Computed values

| crystal | system | expt. | theory | lowest zone-centre optic mode frequency (negative when imaginary) [cm⁻¹] | directionally averaged lattice thermal conductivity κL at 300 K [W/(m K)] | lattice thermal conductivity κ⊥ (normal to c) at 300 K [W/(m K)] | phonon thermal conductivity along the c-axis at 300 K [W/(m K)] | isotopically pure lattice thermal conductivity κ_pure at 300 K, averaged over x, y and z [W/(m K)] |
|---|---|---|---|---|---|---|---|---|
| hexagonal chromium disilicide | at a pressure of 15 GPa | CrSi2 (P6222) at ambient pressure: thermal conductivity 6 W/(m K) (ceramic, 298 K, pressed and sintered), thermal conductivity 10.5 W/(m K) (single crystal, in the basal plane, 300 K, less the electrons' part), thermal conductivity 14.5 W/(m K) (single crystal, along c, 300 K, less the electrons' part) | GGA-PBEsol | 212.5 | 36.70 | 34.20 | 41.70 | 39.19 |